First-principles data

CeCuSi in P63/mmc
functional: r2SCAN meta-GGA
total magnetic moment per atom: 0.35 μ_B/atom
expt.: saturation moment per atom = 0.4 μB (powder, 4.2 K, magnetization to 35 T extrapolated to zero field)

orthorhombic heptachromium tricarbide
functional: r2SCAN meta-GGA
total magnetic moment per atom: 0.00 μ_B/atom

Al1 Co1 Nb1 in P$\bar{6}$2m
functional: r2SCAN meta-GGA
total magnetic moment per atom: 0.34 μ_B/atom

AgBiMnCl6 in P-31c
functional: r2SCAN+U+rVV10
total magnetic moment per atom: 0.00 μ_B/atom

Cr2 Mn1 Pd9 in P4/mmm
functional: r2SCAN meta-GGA
total magnetic moment per atom: 0.00 μ_B/atom

As1 Ge5 La8 in I$\bar{4}$
functional: r2SCAN meta-GGA
total magnetic moment per atom: 0.00 μ_B/atom

CoRuTe4 in P21/c
functional: r2SCAN meta-GGA
total magnetic moment per atom: 0.16 μ_B/atom

Ag2CuMnO4 in P2/m
functional: r2SCAN+U
total magnetic moment per atom: 0.00 μ_B/atom

Cl3 H4 Mn1 N1 in P2$_1$/c
functional: r2SCAN+U+rVV10
total magnetic moment per atom: 0.00 μ_B/atom

Ca4 Ni1 Zn1 in C2/c
functional: r2SCAN meta-GGA
total magnetic moment per atom: 0.04 μ_B/atom

B1 Rh1 Ta1 in Cmcm
functional: r2SCAN meta-GGA
total magnetic moment per atom: 0.04 μ_B/atom

Al4 Mn1 Ru3 in I4/mmm
functional: r2SCAN meta-GGA
total magnetic moment per atom: 0.00 μ_B/atom

KNaNp2Br8 in P-1
functional: r2SCAN+rVV10
total magnetic moment per atom: 0.67 μ_B/atom

La4 P2 Te1 in R$\bar{3}$m
functional: r2SCAN+rVV10
total magnetic moment per atom: 0.32 μ_B/atom

C$_{12}$H$_8$Cl$_2$N$_4$Ni in Fdd2
functional: r2SCAN+rVV10
total magnetic moment per atom: 0.07 μ_B/atom

O12 P3 Sn1 Ti2 in R$\bar{3}$c
functional: r2SCAN+U
total magnetic moment per atom: 0.06 μ_B/atom

Lu1 O6 Sr2 U1 in Fm$\bar{3}$m
functional: r2SCAN+U
total magnetic moment per atom: 0.00 μ_B/atom

Fe6 Ga1 Si1 in P4/mmm
functional: r2SCAN meta-GGA
total magnetic moment per atom: 1.82 μ_B/atom

ordered NiI$_{1.5}$Br$_{0.5}$ in C2/m
functional: r2SCAN+U+rVV10
total magnetic moment per atom: 0.00 μ_B/atom

Ag1 O12 Ru3 in R3c
functional: r2SCAN meta-GGA
total magnetic moment per atom: 0.06 μ_B/atom

PaBr2Cl2 in Cmmm
functional: r2SCAN+rVV10
total magnetic moment per atom: 0.00 μ_B/atom

Ba2 K3 O6 Ru1 in C2/m
functional: r2SCAN meta-GGA
total magnetic moment per atom: 0.00 μ_B/atom

K3 La3 S8 U1 in R$\bar{3}$m
functional: r2SCAN+rVV10
total magnetic moment per atom: 0.13 μ_B/atom

F6 Ir1 Rb2 in P$\bar{3}$m1
functional: r2SCAN meta-GGA
total magnetic moment per atom: 0.00 μ_B/atom